Simulation summary

- tetragonal BiGa₂Se₄ in P4/nnc: r2SCAN+rVV10 bulk modulus 26 GPa
- rhombohedral Mg₂ScCr₃S₈ in R3̄m: r²SCAN bulk modulus 83 GPa
- cubic perovskite strontium germanate: r²SCAN bulk modulus 193 GPa; vs experiment: bulk modulus 194 GPa (powder X-ray diffraction in a diamond anvil cell)
- orthorhombic ScZr₂Sn in Cmcm: r²SCAN bulk modulus 92 GPa
- trigonal SrZn₂P₂ in P3̄m1: r²SCAN bulk modulus 70 GPa
- M'-fergusonite erbium tantalate: r²SCAN bulk modulus 163 GPa
- spinel cobalt rhodite: r2SCAN+U bulk modulus 201 GPa
- Zr4NiP in P4/mcc: r²SCAN bulk modulus 131 GPa
- CrNbI6 in P-31m: r²SCAN bulk modulus 7 GPa
- Sc4GaTe in Pnma: r2SCAN+rVV10 bulk modulus 73 GPa
- tetragonal NaInAl₂Te₄ in I422: r2SCAN+rVV10 bulk modulus 27 GPa
- rhombohedral TbHfN₂ in R3̄m: r²SCAN bulk modulus 226 GPa
- hexagonal Rb₁₂O₃Br₅ in P6̄2m: r2SCAN+rVV10 bulk modulus 15 GPa
- tetragonal K₂ZnSnSe₄ in I4̄2m: r²SCAN bulk modulus 25 GPa
- monoclinic Y₂Pt₉Ge₃ in C2/c: r²SCAN bulk modulus 185 GPa
- cubic Co₇NiSi₁₆ in Fm3̄m: r²SCAN bulk modulus 196 GPa
- monoclinic AgHg₂InSe₄ in Cm: r²SCAN bulk modulus 45 GPa
- MgPd3Ga2 in P-3m1: r²SCAN bulk modulus 130 GPa
- orthorhombic RbGd₂CuSe₄ in Cmcm: r²SCAN bulk modulus 48 GPa
- orthorhombic Na₅YO₄ in Pbca: r²SCAN bulk modulus 52 GPa
- Ca16MnV15O48 in P-1: r2SCAN+U bulk modulus 190 GPa
- Ca2Pd3Cu in R-3m: r2SCAN+rVV10 bulk modulus 102 GPa
- ZrIn3 in I4/mmm: r²SCAN bulk modulus 84 GPa
- cubic Cu₇Ag in Fm3̄m: r²SCAN bulk modulus 152 GPa